Calculated properties

In experiments on CaCd2P2 (P-3m1), the volume is 22.28 Å³/atom (diffraction). CaCd2P2 (space group P-3m1) was studied in r2SCAN meta-GGA, where its V/N equals 22.5 A^3/atom.

Cd2PCl (space group R3m) (+1.6% biaxial strain in the (0001) plane) was studied in vdW-DF-cx, where its V/N equals 28.3 A^3/atom.